Crystal & Space group & Case & Method & Volume [Å³ per atom] & experiment \\
\hline
tetragonal BeO & I4/m & +1.5% biaxial strain in the (001) plane & PET-MAD-S 1.6+D3(BJ) (machine-learned potential) & 8.0 & unstrained BeO (P63mc): volume 6.90 Å³/atom (diffraction) \\
monoclinic Sc6As3TeSe2 & C2/m & - & HSE06 & 21.1 & - \\